DFT results

LaBiIn2O6 (P-3m1), -2.4% biaxial strain in the (0001) plane by DFT-PBEsol => out-of-plane strain ε_⊥ for the (0001) orientation 3.001 %
HfZr2TiO8 (C222), +3% biaxial strain in the (001) plane by LAK (remark: doubtful) => conduction-band effective mass 1.11 m₀
CaFe₂O₄ (P1̄, #2) by DFT-PBE (remark: not the ground state) => density 4.435 g/cc, average distance from each atom to its closest neighbor 1.941 Å, unit-cell edge length a 5.737 Å, cell length b 5.787 Å, length of lattice vector c 6.309 Å, average of the 4 shortest interatomic distances from the Fe site 1.872 Å [measured: CaFe2O4 (Pnma): density = 4.68 g/cm³]
Al6PAs3Sb2 (P3m1), at 4 GPa by PET-OMat-S (machine-learned potential) => V/N 23.8 Å³/atom
AlBN₂ (P3m1, #156), +2.4% strain along [0001], no Poisson relaxation by DFT-PBE (remark: without LO-TO splitting) => highest phonon wavenumber at q = 0 (without LO–TO splitting) 961 cm-1
WO2, sheet by DFT-PBEsol => average distance from each atom to its closest neighbor 2.040 Å, geometric thickness (center to center of the outermost atoms) 2.466 Å, unit-cell edge length a 2.815 Å, average of the 3 shortest interatomic distances from the O site 2.040 Å
RuCoRh (I4mm, #107), at the lattice parameters of RuCoNi by DFT-PBEsol (remark: doubtful) => net magnetization 0.06 Bohr magnetons per atom
CuAu-ordered InGaP₂ by DFT-PBEsol => theoretical minimum direct band gap 0.906 eV [measured: InGaP2 (alloy, F-43m): band gap = 1.9 eV (295 K)]
KSrHfBiO₆ (F4̄3m, #216), under biaxial strain of +1.5% in the (001) plane by DFT-r2SCAN (remark: doubtful) => conduction-band effective mass 0.36 m₀
Ag₃PTe₄ (I4̄2m, #121) by PET-OMat-S (machine-learned potential) => E_f 0.00 eV atom⁻¹
MgZnTe2 (P3m1), +2% biaxial strain in the (0001) plane, other dimensions held by DFT-PBE => theoretical minimum direct band gap 1.079 eV
Pd6GeSi2 (P-6), -3% biaxial strain in the (0001) plane by DFT-PBEsol => V/N 14.2 Å³/atom